Simulation summary

[r2SCAN+rVV10] TiTaNbC₃ (#107), +0.5% uniaxial strain along [110]: density of states N(E) averaged over approximately EF ± 0.2 eV = 0.317 states/eV per atom
[r²SCAN] Ag (Fm-3m), +3% uniaxial strain along [110]: density of states N(E) averaged over approximately EF ± 0.2 eV = 0.262 states/eV per atom, Fermi velocity averaged over the Fermi surface = 14.63 10⁵ m/s, uniaxial stress (+ tensile, − compressive) = 0.834 GPa
[LDA] TaSi₃C₂Ge₂ (#156): density of states N(E) averaged over approximately EF ± 0.2 eV = 0.416 states/eV per atom
[PBE+D3(BJ)] MoReTe₄ (#187), at 3 GPa: density of states N(E) averaged over approximately EF ± 0.2 eV = 0.579 states/eV per atom, largest on-site spin moment = 0.000 Bohr magnetons
[vdW-DF-C09] IrPtAgAl (#99), on the lattice of CoPtAgAl: density of states N(E) averaged over approximately EF ± 0.2 eV = 0.536 states/eV per atom, Fermi velocity averaged over the Fermi surface = 5.184 10⁵ m/s
[LDA] MgScGe2 (Amm2), +0.8% biaxial strain in the (001) plane: density of states N(E) averaged over approximately EF ± 0.2 eV = 0.457 states/eV per atom, Fermi velocity averaged over the Fermi surface = 4.158 10⁵ m/s
[PBE+D3(BJ)] WVS₂Se₂ (#187): density of states N(E) averaged over approximately EF ± 0.2 eV = 0.235 states/eV per atom, spin polarisation near the Fermi level = -7.44 %, largest on-site spin moment = 0.797 Bohr magnetons
[GGA-PBE] PbSnCTe (R3m), +3% uniaxial strain along [11-20]: density of states N(E) averaged over approximately EF ± 0.2 eV = 0.309 states/eV per atom, Fermi velocity averaged over the Fermi surface = 9.123 10⁵ m/s
[GGA-PBE] Hf₂ZrTi₂N₅ (#139), -1.5% biaxial strain in the (001) plane: density of states N(E) averaged over approximately EF ± 0.2 eV = 0.372 states/eV per atom
[RPBE] CSi₅ (#156), at 3 GPa: density of states N(E) averaged over approximately EF ± 0.2 eV = 0.127 states/eV per atom
[optB88-vdW] NbWS₂Se₂ (#187), +1% biaxial strain in the (0001) plane: density of states N(E) averaged over approximately EF ± 0.2 eV = 0.534 states/eV per atom, E_strained − E_unstrained = 3.008 meV per atom, direction-averaged in-plane stress σip (positive for tension) = 2.217 GPa
[LDA] fcc Ni: density of states N(E) averaged over approximately EF ± 0.2 eV = 1.613 states/eV per atom, Fermi velocity averaged over the Fermi surface = 2.952 10⁵ m/s, spin polarisation near the Fermi level = -79.20 %, largest on-site spin moment = 0.616 Bohr magnetons; vs experiment: ordered moment = 0.6 μB (for Ni, reduced to saturation at 0 K)
[revTPSS] D03-ordered Fe₃Al, at 12 GPa: density of states N(E) averaged over approximately EF ± 0.2 eV = 0.798 states/eV per atom, Fermi velocity averaged over the Fermi surface = 2.618 10⁵ m/s, spin polarisation near the Fermi level = -33.86 %, largest on-site spin moment = 2.254 Bohr magnetons; vs experiment: Fe3Al (Fm-3m) at ambient pressure: ordered moment = 2.18 μB (for Fe)
[RPBE] hcp Mg (P63/mmc): density of states N(E) averaged over approximately EF ± 0.2 eV = 0.407 states/eV per atom, Fermi velocity averaged over the Fermi surface = 9.772 10⁵ m/s
[r²SCAN] Ag₃Al (#225): density of states N(E) averaged over approximately EF ± 0.2 eV = 0.253 states/eV per atom, Fermi velocity averaged over the Fermi surface = 14.04 10⁵ m/s, shear modulus (VRH average) = 17.15 GPa, polycrystalline Young's modulus (Hill) = 48.90 GPa, elastic constant C11 = 110.3 GPa, elastic constant C12 = 109.0 GPa
[LDA] HfSnSe₃Te (#8): density of states N(E) averaged over approximately EF ± 0.2 eV = 0.309 states/eV per atom
[GGA-PBE] FeCoPdRh (#47): density of states N(E) averaged over approximately EF ± 0.2 eV = 1.036 states/eV per atom, Fermi velocity averaged over the Fermi surface = 3.166 10⁵ m/s, spin polarisation near the Fermi level = -25.30 %, largest on-site spin moment = 2.885 Bohr magnetons
[GGA-PBE] AuSn₂Sb₂ (#41) (remark: doubtful): density of states N(E) averaged over approximately EF ± 0.2 eV = 0.472 states/eV per atom
[PBE+D3(BJ)] Hf₃S₃Te₂Se (#157), +2% uniaxial strain along [11-20] (remark: doubtful): density of states N(E) averaged over approximately EF ± 0.2 eV = 0.073 states/eV per atom
[GGA-PBEsol] ZrZn₃ (#194): density of states N(E) averaged over approximately EF ± 0.2 eV = 0.438 states/eV per atom
[PW91] NaZn₂ (#191): density of states N(E) averaged over approximately EF ± 0.2 eV = 0.348 states/eV per atom
[LDA] Eu₂HgAl (#225) (remark: doubtful): density of states N(E) averaged over approximately EF ± 0.2 eV = 0.706 states/eV per atom, spin polarisation near the Fermi level = 4.77 %
[PBE+D3(BJ)] PtSTe (#187), on the lattice of TaSTe: density of states N(E) averaged over approximately EF ± 0.2 eV = 0.623 states/eV per atom
[GGA-PBE] NbWMo₂ (#6), +1.5% biaxial strain in the (001) plane: density of states N(E) averaged over approximately EF ± 0.2 eV = 0.443 states/eV per atom, E_strained − E_unstrained = 7.809 meV per atom, direction-averaged in-plane stress σip (positive for tension) = 5.463 GPa